Calculated properties

compound	symmetry	system	measured	functional	remark	result
Fe₁₀GdSi₂	Immm	-	-	PBE+U	-	mean atomic volume 12.7 Å3/atom
hcp Mg	P63/mmc	-2.4% biaxial strain in the (11-20) plane	unstrained Mg (P63/mmc): volume = 23.79 Å³/atom (diffraction)	PBE+D3	-	mean atomic volume 21.4 Å3/atom
LiF (lithium fluoride)	-	-	-	GLLB-SC	-	average electron effective mass 0.91 m₀
SnTiSr₂O₆	P4/mmm	-	-	DFT-PBEsol	-	calculated lowest direct band-gap energy E_dir 2.349 eV
Al₂CuRu	P4/mmm	-3% (100) biaxial strain, out-of-plane dimension fixed	-	DFT-PBE	-	average DOS within approximately ±0.2 eV of the Fermi level 0.294 states/eV per atom; mean Fermi speed 6.628 10⁵ m/s; average in-plane normal stress (+ tensile, − compressive) -12.27 GPa
AgY₂O₄	I4/mmm	-	-	DFT (LDA)	doubtful: it includes the strain energy of another functional's geometry	ΔE_f -2.97 eV atom⁻¹
Cd3HgZn2Te6	P3m1	at 1.5 GPa	-	Stillinger-Weber (force field)	-	mean atomic volume 30.9 Å3/atom
ordered Sc₀.₅In₀.₅N	C2/m	-	-	HSEsol	-	calculated VBM–CBM gap 2.69 eV
CdCl2-type cobalt chloride	-	biaxially strained by -1.5% in the (0001) plane	unstrained CoCl2 (CdCl2 type, R-3m): a = 3.553, c = 17.41 Å (298 K); unstrained CoCl2 (R-3m): density = 3.356 g/cm³ (given as specific gravity)	rev-vdW-DF2	-	a-axis lattice constant 3.425 Å; c lattice constant 17.30 Å; ρ 3.680 g/cc; average distance from each atom to its closest neighbor 2.403 Å; minimum first-shell distance around Cl 2.403 Å; longest Cl bond length in the first coordination shell 2.403 Å
KI (potassium iodide)	Fm3̄m	-	-	DFT (LDA)	-	directionally averaged hole effective mass (harmonic mean) 0.841 m₀
Hf2VWMn4	R-3m	-	-	DFT-PBEsol	-	ΔE_f -0.15 eV atom⁻¹
cubic diamond (carbon)	-	-3% [001] uniaxial strain	unstrained C (diamond, Fd-3m): smallest direct gap = 7.3 eV (Γ25'v to Γ15c)	HSE06@PBE	-	calculated lowest direct band-gap energy E_dir 6.347 eV
wurtzite cadmium sulfide	-	-	band gap = 2.4 eV (295 K)	DFT-PBE	-	calculated VBM–CBM gap 1.10 eV
GaIn₂P₂As	Imm2	-	-	DFT-PBE	-	calculated lowest direct band-gap energy E_dir 0.170 eV
SnOS	P4̄m2	lattice fixed to that of ZrOS	-	GW (G0W0@PBEsol)	-	calculated VBM–CBM gap 1.23 eV
LaRbS₂	R3̄m	ε = +1.6% along [0001], all other strain components zero	-	DFT-PBEsol	-	lowest zone-center optical phonon frequency (negative if imaginary) 64.76 cm⁻¹; mean clamped-ion dielectric constant 4.782; polarization-averaged long-wavelength refractive index 2.187; extraordinary minus ordinary refractive index -0.268
VTiTa₂C₄	Pmmm	+1.6% (010) biaxial strain, out-of-plane dimension fixed	-	DFT-PBE	-	average DOS within approximately ±0.2 eV of the Fermi level 0.389 states/eV per atom
NbTaSe₅	I4mm	-	-	SevenNet-0 (machine-learned potential)	-	mean atomic volume 40.7 Å3/atom
Ni₂PtMn	Pmm2	-	-	PW91	-	net magnetic moment μ 1.19 μ_B/atom
AuSbAsBr	P3m1	under 2 GPa pressure	-	r2SCAN+rVV10	-	calculated VBM–CBM gap 0.00 eV
Ga₂Ca₃O₅Cl₂	I4/mmm	-	-	PBE+D3(BJ)	-	ΔE_f -2.46 eV atom⁻¹
Si₂GeO₆	C222	-	-	DFT-PBE	-	a-axis lattice constant 5.167 Å; b-axis length 9.103 Å; c lattice constant 5.700 Å; ρ 2.785 g/cc; average distance from each atom to its closest neighbor 1.637 Å; minimum first-shell distance around Ge 1.744 Å
β-gallium selenide	-	biaxially strained by +1.6% in the (0001) plane	unstrained GaSe (P63/mmc): volume = 24.24 Å³/atom (diffraction)	PBE+D3(BJ)	-	mean atomic volume 25.1 Å3/atom
Cd₃S₂Te	I4̄m2	-	-	DFT-PBE	-	incompressibility 46 GPa